We ran MACE-MPA-0 (machine-learned potential) on MgCdZn2Te4 (space group P3m1) and found that its softest optical mode frequency at q = 0 (negative if unstable) is 26.03 cm⁻¹.

When MgZnO2 (space group P3m1) is calculated with HSE06@PBE, the calculated energy band gap is 3.6 eV. Experimentally, MgZnO2 (alloy, P63mc) has a band gap of 4.5 eV (film).

When InGaAlSb3 (space group P3m1) (uniaxial strain ε = +1% along [1-100]) is calculated with PBE, the atomic volume is 33 A^3/atom.

When wurtzite AlSb (space group P63mc) (-4.5% biaxial strain in the (0001) plane) is calculated with LDA, the atomic volume is 26 A^3/atom. Experimentally, unstrained AlSb (F-43m) has a volume of 28.86 Å³/atom (diffraction).

We ran rev-vdW-DF2 on WMo3Se2Te6 (space group P-6m2) and found that its atomic volume is 24 A^3/atom.

We ran PBE on L12 TiCo3 (space group Pm-3m) (at 8 GPa) and found that its calculated energy band gap is 0.0 eV.

We ran PBE on PdPt2 (space group P6_3/mmc) (at the lattice parameters of PdNi2) and found that its electronic density of states near the Fermi level (within about 0.2 eV) is 1.539 states/eV per atom.

We ran LDA on ZrCrMnOs (space group I-4m2) (remark: doubtful) and found that its calculated energy band gap is 0.0 eV.

When Sn3Si (space group P-4m2) (-4.5% biaxial strain in the (100) plane) is calculated with PBE+SOC, the atomic volume is 31 A^3/atom.

We ran PBEsol on CsH (space group Pm-3m) and found that its static dielectric constant κ is 14.

When BiScAl2O6 (space group I-42m) is calculated with RPBE, the atomic volume is 11 A^3/atom.

When BaTiS2H2 (space group Pmm2) is calculated with PBEsol (remark: doubtful: it includes the strain energy of another functional's geometry), the enthalpy of formation is -1.0 eV per atom.